First-principles data

* CuRh2O4 (space group Fd-3m), +0.5% biaxial strain in the (001) plane: DFT (PBEsol) atomic volume 11.0 Å^3/atom [observed: unstrained CuRh2O4 (I41/amd): volume 10.76 Å³/atom (295 K, diffraction)]